Computed values

* A-La₂O₃, point defect Niᵢ: r²SCAN, against HSE06's band edges EC − ED 1.96 eV, acceptor charge transition level referenced to the VBM 4.49 eV, deepest defect energy level (above the VBM or below the CBM, whichever is closer) 2.54 eV
* ferroelectric orthorhombic ZrO₂: r²SCAN+rVV10 shear modulus 110 GPa, E-modulus 280 GPa; vs measured: ZrO2 (monoclinic, P21/c): shear modulus = 97 GPa (polycrystal, extrapolated to zero porosity); ZrO2 (phase not stated): Young's modulus = 190 GPa (298 K)
* orthorhombic Hf₂TiO₆ [Pbcn, #60]: the study of doping limits (r²SCAN, against HSE06's band edges) Fermi-level limit for hole doping, measured upward from the top of the valence band 1.65 eV, n-type Fermi-level limit below EC 0.29 eV
* rhombohedral TlAuO₂ [R3̄m, #166]: r²SCAN+rVV10 crystal density 11.19 g cm⁻³, formation energy with respect to competing phases 59 meV atom⁻¹, cohesive energy Ec 3.49 eV/atom, D(EF) 0.30 per eV per atom
* Na3GeTe3 [P21/c]: DD-RSH-CAM with spin-orbit coupling theoretical bandgap energy 2.52 eV
* cubic YIrSi [P2₁3, #198], (100) slab: DFT (r2SCAN) work function Φ 3.88 eV
* NdIrI [R-3m]: rev-vdW-DF2 volume 30.9 Å^3/atom
* α-cristobalite GeO2 [P41212]: hybrid DFT (HSE06) theoretical bandgap energy 5.45 eV; vs measured: GeO2 (rutile, P42/mnm): band gap = 4.68 eV (10 K, optical absorption)
* MnWO4 [P2/c], (010) surface: the study of adsorption in HSE06+D4 (starting from r²SCAN's structures) adsorption energy E_ads of CO calculated using HSE06 with the D4 dispersion correction -0.42 eV, adsorption energy E_ads of H₂O calculated using HSE06 with the D4 dispersion correction -0.83 eV, CO adsorption energy minus H₂O adsorption energy using HSE06 with Grimme's D4 dispersion correction 0.41 eV
* orthorhombic ErMoC₂ [Pnma, #62]: DFT (r2SCAN) shear modulus 118 GPa, E-modulus 298 GPa
* tetragonal CuMg₃O₄ [I4/mcm, #140]: DFT (r2SCAN) crystal density 4.49 g cm⁻³, formation energy with respect to competing phases 20 meV atom⁻¹, cohesive energy Ec 4.95 eV/atom
* orthorhombic Ho₆Ni₂Ga [Immm, #71], (110) slab, without spin polarization: DFT (r2SCAN) surface formation energy 1.18 J/m^2